## Nb₂C [P3̄m1], under uniaxial strain of -2.4% in the [0001] direction
r²SCAN results
density of states within about 0.2 eV of the Fermi level: 0.384 states/eV per atom
mean Fermi velocity: 3.379 10⁵ m/s
energy relative to the unstrained cell: 10.78 meV/atom
uniaxial stress, positive in tension: -10.02 GPa

## C15b Laves phase MgCu₄Sn
HISS+SOC results
volume: 15 Å³/atom

## Ti2VMoN2 [Imm2], -3% uniaxial strain along [001], other dimensions held
HSE06 results
density of states within about 0.2 eV of the Fermi level: 0.407 states/eV per atom
energy relative to the unstrained cell: 9.471 meV/atom
uniaxial stress, positive in tension: -9.172 GPa

## BaSr₂CaO₄ [Cmmm]
PET-OMat-S (machine-learned potential) results
volume: 18 Å³/atom

## Cu2ZnSnSe2Te2 [Fmm2]
PET-OMAD-S (machine-learned potential) results
volume: 25 Å³/atom

## YBiS₂Se [P2/m]
PET-OMAD-S+D3(BJ) (machine-learned potential) results
volume: 25 Å³/atom

## HfTiWSi₆ [P2]
r²SCAN results
electron-phonon coupling constant λ: 0.255
electrons' mean free path at 300 K: 14.68 nm

## GaAl5N5As [Cm]
rVV10 results
formation energy: -1.0 eV/atom

## W₄Ag [I4/m]
r²SCAN results
Drude plasma energy (mean over directions): 4.604 eV
Drude plasma energy (in the basal plane): 4.268 eV
Drude plasma energy (along c): 5.211 eV
resistivity times mean free path, ρλ (mean over directions): 10.59 10⁻¹⁶ Ω m²
resistivity times mean free path, ρλ (in the basal plane): 12.40 10⁻¹⁶ Ω m²
resistivity times mean free path, ρλ (along c): 8.194 10⁻¹⁶ Ω m²

## V4ZnC2Sb [P-6m2]
r²SCAN results
volume: 13 Å³/atom

## Mg₂Y₆GaSi₃ [I4mm]
PBEsol results
volume: 23 Å³/atom

## InMnGaF₆ [P312], +1.5% biaxial strain parallel to (0001)
HSE06 results
remark: without LO-TO splitting
highest zone-center phonon frequency: 504 cm-1

## fluorite-type AuIn₂, (110)-plane biaxial strain: +1%, cell clamped out of plane
PBEsol results
density of states within about 0.2 eV of the Fermi level: 0.348 states/eV per atom
mean Fermi velocity: 11.52 10⁵ m/s
energy relative to the unstrained cell: 1.964 meV/atom
mean in-plane stress, positive in tension: 1.423 GPa

## MgZn2Se3 [Cm]
PBEsol results
longitudinal speed of sound in a polycrystal: 4.352 km/s
transverse speed of sound in a polycrystal: 2.179 km/s
elastic Debye temperature: 253.8 K

## Mo3AlNi2 [P3m1]
r²SCAN results
volume: 14 Å³/atom

## InGaAl2P2Sb2 [P2], +2.4% biaxial strain in the (001) plane, other dimensions held
GLLB-SC results
calculated band gap: 0.7 eV

## Cu₂GeS₃ [Imm2]
r²SCAN results
density: 4.474 g/cm³
mean distance to the nearest neighbour: 2.247 Å
lattice constant a: 3.749 Å
lattice constant b: 11.10 Å
lattice constant c: 5.276 Å
shortest distance from Cu to another atom: 2.273 Å
experiment: Cu2GeS3 (tetragonal): density = 4.43 g/cm³ (300 K, low-temperature allotrope)

## TaNb₂IrNi₂ [I4/mmm]
PBEsol results
bulk modulus: 232 GPa

## TaRu [Cmmm]
r²SCAN-L results
volume: 16 Å³/atom
experiment: TaRu (P4/mmm): volume = 15.79 Å³/atom (diffraction)

## NbPt [Amm2], under uniaxial strain of -0.5% in the [001] direction
PBEsol results
density of states within about 0.2 eV of the Fermi level: 1.085 states/eV per atom
energy relative to the unstrained cell: 0.110 meV/atom
uniaxial stress, positive in tension: -1.018 GPa

## Ta₂NbVN₄ [Pmm2]
r²SCAN results
lattice constant a: 2.905 Å
lattice constant b: 5.647 Å
lattice constant c: 5.018 Å
density: 11.33 g/cm³
mean distance to the nearest neighbour: 2.172 Å

## CuInSTe [I2₁2₁2₁]
r²SCAN results
lowest optical phonon at the zone centre (negative if imaginary): 58.15 cm⁻¹
mean lattice thermal conductivity at 300 K: 5.228 W/(m K)
mean lattice thermal conductivity at 300 K with a single isotope of each element: 5.279 W/(m K)

## SrLuZn₂Si₂ [P3̄m1]
MS2 results
density of states within about 0.2 eV of the Fermi level: 0.453 states/eV per atom

## Na₂AgAuS₂ [P6̄m2]
HSE06 results
volume: 21 Å³/atom

## Y₂O₃ [P6₃/mmc]
HSE06+BSE results
refractive index at 589 nm with excitons: 2.058
experiment: Y2O3 (Ia-3): refractive index = 1.92 (at 589 nm)

## AlNbO₄ [P2₁2₁2]
MS1 results
formation energy: -2.9 eV/atom

## alpha-Ta, under uniaxial strain of -1% in the [001] direction
PET-OMat-S (machine-learned potential) results
energy relative to the unstrained cell: 0.484 meV/atom
uniaxial stress, positive in tension: -0.816 GPa

## EuRhSi [P4/nmm]
SevenNet-0 (machine-learned potential) results
remark: without LO-TO splitting
highest zone-center phonon frequency: 328 cm-1

## Ga2B2AsPSb2 [C2]
LDA results
energy of mixing from GaBPSb and GaBAsSb in the I212121 structure: -3.371 meV/atom

## RbY₂InS₄ [P6̄m2]
PBEsol results
elastic constant C13: 28.15 GPa
elastic constant C33: 89.36 GPa
elastic constant C44: 25.59 GPa
Poisson's ratio (Hill average): 0.260
longitudinal speed of sound in a polycrystal: 4.495 km/s
transverse speed of sound in a polycrystal: 2.559 km/s

## AgBSe₂ [Cc]
r²SCAN results
hole mass (harmonic mean over directions): 0.744 m_e

## GeO₂ [Ama2]
HSE06+BSE results
binding energy of the lowest direct exciton: 1.205 eV
energy of the lowest bright exciton: 4.656 eV
refractive index at 589 nm with excitons: 1.700
experiment: GeO2 (amorphous): refractive index = 1.607 (at 589 nm)